[vdW-DF-cx] zinc-blende CdSe: cell volume per atom = 28.3 Å³ per atom; vs lab value: CdSe (P63mc): volume 28.05 Å³/atom (diffraction)
[r2SCAN+rVV10] GaGe2Y [P4/mmm]: cell volume per atom = 19.5 Å³ per atom
[MACE-MPA-0 (machine-learned potential)] ZrNb3C3 [R3m]: cell volume per atom = 13.1 Å³ per atom
[MS-PBEl] GaTaV2 [P4/mmm]: cell volume per atom = 14.8 Å³ per atom
[r2SCAN+D3(BJ)-ATM] KNaO [P4/nmm]: cell volume per atom = 15.9 Å³ per atom
[r2SCAN] Al4BP5 [R3m]: cell volume per atom = 18.9 Å³ per atom
[PBEsol] Ni6Ge2Si [P-62m], +1% biaxial strain in the (0001) plane: cell volume per atom = 11.3 Å³ per atom
[PBEsol] MoSi2-type AlAu2 [I4/mmm]: cell volume per atom = 16.1 Å³ per atom
[rVV10] ordered Sb2Se2Te0.5S0.5 [P2/m]: cell volume per atom = 28.6 Å³ per atom
[SOGGA] L21 InMnPd2: cell volume per atom = 15.5 Å³ per atom
[PET-OMat-S (machine-learned potential)] CsHgNaS2 [I-4m2]: cell volume per atom = 29.2 Å³ per atom
[rSCAN] ordered MgS0.5Te0.5 [P3m1], +0.75% equibiaxial strain in (0001): cell volume per atom = 28.0 Å³ per atom